NaHgPS4(100) surface (I-4), 6.3 Å slab by HSE06 -> calculated band gap 3.31 eV
TaNb2Mo3(010) surface (Cmmm), 4.6 Å slab by r2SCAN+rVV10 -> calculated band gap 0.00 eV
BaGaAl (P4/nmm) by r2SCAN -> calculated band gap 0.00 eV
Pt3GeBi5 (P31m), (10-10) surface, 22.7 Å film by r2SCAN -> calculated band gap 0.00 eV
Ag4Cd2Ge2SeSTe6 (Pm) by HSE06 -> calculated band gap 0.46 eV
Ca2WO5 (C2), (001) surface, 21.5 Å film by BLYP -> calculated band gap 3.49 eV
Cu3IrIn8 (Pm-3m) by HSE06 -> calculated band gap 0.00 eV
Sb2SSe2 (R-3m), nanosheet, 2-layer by LDA -> calculated band gap 0.31 eV [experimental value: Sb2SSe2 (alloy, Pnma): band gap = 1.25 eV (nanostructure, optical absorption)]
Sn3PtS8 (P-3m1) by DD-RSH-CAM -> calculated band gap 2.31 eV
TiPt, (110)-cut slab, thickness ≈ 8 Å, Pd substituted for the outermost Pt by HSE06 -> calculated band gap 0.00 eV
RuNbO4(100) surface (P-421m), 9.6 Å slab by HSE06 (remark: doubtful) -> calculated band gap 0.56 eV
RbSrCl3(001) surface (Pnma), 3.8 Å slab by HISS -> calculated band gap 5.91 eV
silver aluminum oxide (AgAlO2), (100)-cut slab, thickness ≈ 11 Å, Na substituted for the outermost Ag by HSE12+SOC -> calculated band gap 2.68 eV
Al2SSe2 (Imm2) by LMBJ -> calculated band gap 3.23 eV
LaOH (F-43m), (110) surface, 9.9 Å film by HSE06 -> calculated band gap 4.16 eV
FeNiSe4 (C2/m), sheet, 1 layer by PBEsol+DMFT -> calculated band gap 0.00 eV
In3P2As (I-4m2) by evGW0@r2SCAN -> calculated band gap 0.91 eV
Sc2Sb2Se3Te3 (Cm), nanosheet, 1L by HSEsol+SOC -> calculated band gap 0.81 eV
La2ScTiO6(010) surface (P21/c), 11.3 Å slab by r2SCAN -> calculated band gap 0.55 eV
Sc3Pt2Ga3 (P-62m), (10-10) surface, 18.3 Å film by LDA -> calculated band gap 0.00 eV
ZrSnS2Te2 (Pm) by LDA -> calculated band gap 0.00 eV
Ca6SnSiO2 (Fm-3m) by HSE06 -> calculated band gap 0.44 eV
cadmium(II) oxide (CdO) (Fm-3m) by r2SCAN+D4 (remark: doubtful: the gap is so narrow that the bands may be crossed or inverted) -> calculated band gap 0.06 eV [experimental value: band gap = 0.84 eV (100 K, thermoreflectance)]
GST124 (GeSb2Te4) (Pbam) by HSE06 -> calculated band gap 0.34 eV